DFT results

* K2GaInO4 (P2/m): TASK theoretical band gap 4.34 eV
* BaCd2C3N6 (C2/m): GGA-PBEsol theoretical band gap 2.46 eV
* InAlPAs (P3m1), -1.5% uniaxial strain along [1-100]: DFT-LDA theoretical band gap 0.96 eV
* rhombohedral ZIS, (0001) biaxial strain, ε = +1.5%: optB88-vdW+U theoretical band gap 0.30 eV; vs observed: unstrained ZnIn2S4 (R3m): band gap = 2.86 eV (single crystal, optical absorption at room temperature)
* thallium zirconium fluoride Tl₂ZrF₆ (P3̄m1), under 7.5 GPa pressure: LDA (VWN) theoretical band gap 4.44 eV
* Ga₂H₂IBr₃ (P3m1): HSE06+D3(BJ) theoretical band gap 0.00 eV
* Rh₆ZnGaSn₄ intermetallic (P6/mmm), in the unit cell of Co₆ZnGaSn₄: PBEsol+DMFT theoretical band gap 0.00 eV
* hafnium lead oxide HfPbO₄ (I4̄m2): revTPSS theoretical band gap 1.42 eV
* 8H-silicon carbide (P6₃mc), +3% axial strain along [11̄00] at fixed cross-section: HSE theoretical band gap 2.53 eV; vs observed: unstrained SiC (8H, P63mc): band gap = 2.86 eV (indirect, exciton gap)
* yttrium silver germanide YAgGe (P6₃mc): HSE theoretical band gap 0.00 eV
* SZO (Imma): HISS theoretical band gap 5.99 eV
* molybdenum vanadium telluride MoVTe₄ (P6̄m2), under uniaxial strain of -1.5% in the [11̄00] direction: GW (G0W0@r2SCAN) (remark: doubtful) theoretical band gap 0.23 eV
* BeCdSe2 (Pna21): DFT-LDA theoretical band gap 1.63 eV
* zinc telluride (P3m1): HSE theoretical band gap 2.25 eV; vs observed: ZnTe (F-43m): band gap = 2.3 eV (bulk)
* lithium copper gallium sulfide LiCuGa₂S₄ (I4̄): r2SCAN+rVV10 theoretical band gap 2.10 eV
* Li5GaO4 (P2/m): evGW0@r2SCAN theoretical band gap 6.91 eV